Calculated properties

Within optB88-vdW, Cu3Au-type ZrIr$_3$ is found to have a density of states within about 0.2 eV of the Fermi level of 0.724 states/eV per atom and a mean Fermi velocity of 5.013 10⁵ m/s.

Within DFT (PBEsol), AlScIn$_2$N$_4$ (No. 160) is found to have a lowest optical phonon at the zone centre (negative if imaginary) of 104.0 cm⁻¹, a mean electronic relative permittivity of 8.664, a mean lattice thermal conductivity at 300 K of 6.491 W/(m K), a lattice thermal conductivity across the c axis at 300 K of 7.270 W/(m K), a mean lattice thermal conductivity at 300 K with a single isotope of each element of 6.495 W/(m K) and a long-wavelength refractive index (mean over directions) of 2.943.

CaAl$_2$Se$_4$ (No. 82) was studied in HSE06@PBE, where its computed smallest direct gap equals 3.901 eV.

Experimentally, CaSe (NaCl type, Fm-3m) has a band gap of 3.85 eV (single crystal, 2 K, indirect, X conduction band to Γ valence band). Within HSE06@PBE, CaSe (P63/mmc) is found to have a computed band gap of 3.41 eV.

Within DFT (PBEsol), Sc2BSi2 (I4/mmm) is found to have a formation energy of -0.10 eV per atom.

Within DFT (PBEsol), ScAlN$_2$ (No. 115) (-2.4% biaxial strain in the (001) plane) is found to have an elastic constant C33 of 280.2 GPa, an elastic constant C44 of 55.85 GPa, an energy relative to the unstrained cell of 8.841 meV/atom, a mean in-plane stress, positive in tension of -4.984 GPa, a Poisson's ratio (Hill average) of 0.379 and a longitudinal speed of sound in a polycrystal of 8.444 km/s.

As measured, unstrained NaF (Fm-3m) has a highest zone-centre phonon of 250.5 cm⁻¹. rock-salt NaF (Fm-3m) (-1% uniaxial strain along [111]) was studied in DFT (PBEsol) (remark: without LO-TO splitting), where its highest zone-center phonon equals 246 cm⁻¹.

Measurements on Tl (P63/mmc) find a volume of 28.04 Å³/atom (5 K, diffraction). Tl (P63/mmc) was studied in DFT (r2SCAN) (remark: doubtful), where its volume equals 30.2 Å³ per atom.

When NaNCS (Pnma) is measured, the volume is 19.36 Å³/atom (diffraction). Within DFT (PBEsol), NaNCS (No. 160) is found to have a volume of 19.6 Å³ per atom.

RbO3Br (R3m) was studied in PET-OMAD-S (machine-learned potential), where its bulk modulus equals 19 GPa.

When BaF2 (Fm-3m) is measured, the band gap is 10.59 eV. cubic BaF$_2$ (No. 225) was studied in GLLB-SC, where its computed band gap equals 12.67 eV.

AlBPSb (P3m1) (at 9 GPa) was studied in DFT (r2SCAN), where its volume equals 17.9 Å³ per atom.

HfTiN$_2$ (No. 166) was studied in PET-MAD-S 1.6 (machine-learned potential), where its formation energy equals -1.94 eV per atom.

Li4HI3 (Pm-3m) was studied in DFT (LDA), where its bulk modulus equals 26 GPa.

CsSnAs (No. 186) was studied in DFT (LDA), where its volume equals 33.5 Å³ per atom.

Within DFT (PBEsol), ScInN2 (P4/mmm) (-3% biaxial strain in the (001) plane, other dimensions held) (remark: doubtful) is found to have a mean electronic relative permittivity of 10.50 and a long-wavelength refractive index (mean over directions) of 3.241.

When BN (F-43m) is measured, the shear modulus is 409 GPa (cubic), the Young's modulus is 847 GPa (cubic), the C11 is 820 GPa and the C12 is 190 GPa. Within DFT (PBEsol), c-BN is found to have a hole mass (harmonic mean over directions) of 0.518 m_e, a shear modulus (Hill average) of 388.2 GPa, a Young's modulus (Hill average) of 872.0 GPa, an elastic constant C11 of 792.2 GPa and an elastic constant C12 of 182.3 GPa.

When In (I4/mmm) is measured, the plasma energy is 10.9 eV (unrestricted Drude plus two-Lorentz fit). Within DFT (PBE), In (No. 139) is found to have a density of states within about 0.2 eV of the Fermi level of 0.470 states/eV per atom, a mean Fermi velocity of 14.32 10⁵ m/s, a Drude plasma energy (mean over directions) of 10.04 eV, a Drude plasma energy (in the basal plane) of 10.13 eV, a Drude plasma energy (along c) of 9.857 eV and a resistivity times mean free path, ρλ (mean over directions) of 7.509 10⁻¹⁶ Ω m².

TlO$_4$Cl (No. 216) was studied in GW (G₀W₀@PBE), where its computed band gap equals 7.19 eV.

CaIrSi$_3$ (No. 107) was studied in DFT (PBE), where its formation energy equals -0.64 eV per atom.

CaAgTeF (No. 129) was studied in DFT (PBEsol), where its density equals 6.088 g/cm³, its mean distance to the nearest neighbour equals 2.623 Å, its lattice constant a equals 4.115 Å and its mean distance from the Ca site to its 4 nearest neighbours equals 2.389 Å.

HfSnTe4 (I-4) was studied in PET-OMAD-S (machine-learned potential), where its shear modulus (Hill average) equals 9.32 GPa, its Young's modulus (Hill average) equals 22.89 GPa, its elastic constant C11 equals 21.13 GPa, its elastic constant C12 equals 6.11 GPa, its elastic constant C13 equals 11.72 GPa and its elastic constant C33 equals 29.73 GPa.

Within TPSS, TiTaAl$_2$ (No. 139) is found to have a resistivity times mean free path, ρλ (in the basal plane) of 10.52 10⁻¹⁶ Ω m² and a resistivity times mean free path, ρλ (along c) of 10.05 10⁻¹⁶ Ω m².

In the lab, unstrained V (bcc, Im-3m) shows a resistivity of 20.1 μΩ cm (300 K, recommended, pure, corrected for thermal expansion). Within DFT (PBEsol), body-centered cubic V (-0.5% biaxial strain in the (001) plane) (remark: doubtful) is found to have a phonon-limited resistivity at 300 K of 23.5 μΩ cm.

Within PET-OMAD-S (machine-learned potential), cubic BaCl$_2$ (No. 225) is found to have a shear modulus (Hill average) of 8.75 GPa, a Young's modulus (Hill average) of 24.04 GPa, an elastic constant C11 of 48.67 GPa, an elastic constant C12 of 23.30 GPa, an elastic constant C44 of 6.79 GPa and a Poisson's ratio (Hill average) of 0.374.

Measurements on TlBiSe2 (R-3m) find a bulk modulus of 35.1 GPa (powder, equation of state under pressure). Within PET-OMAD-S (machine-learned potential), TlBiSe$_2$ (No. 166) is found to have a bulk modulus of 39 GPa.

Within DFT (PBEsol), Ca$_2$Pd$_2$Mg (No. 71) (remark: without LO-TO splitting) is found to have a highest zone-center phonon of 290 cm⁻¹.

antifluorite Mg2Sn (Fm-3m) (+2% biaxial strain in the (001) plane, other dimensions held) was studied in DFT (PBEsol), where its lowest optical phonon at the zone centre (negative if imaginary) equals 176.3 cm⁻¹.

Within GFN1-xTB (tight binding), SnGe (F-43m) (+1.5% biaxial strain in the (001) plane) is found to have a volume of 28.6 Å³ per atom.

Within DFT (PBEsol), rock-salt MgSe (Fm-3m) (at 3 GPa) is found to have a volume of 19.4 Å³ per atom.

In the lab, unstrained GaSb (zinc blende, F-43m) shows a highest zone-centre phonon of 225.6 cm⁻¹ (Raman scattering). Within PET-MAD-S 1.6 (machine-learned potential), cubic GaSb (-2% biaxial strain in the (001) plane) (remark: without LO-TO splitting) is found to have a highest zone-center phonon of 229 cm⁻¹.

Cu2Al3 (P-3m1) (+2% biaxial strain in the (0001) plane) was studied in EAM (force field), where its energy relative to the unstrained cell equals 14.42 meV/atom and its mean in-plane stress, positive in tension equals 8.220 GPa.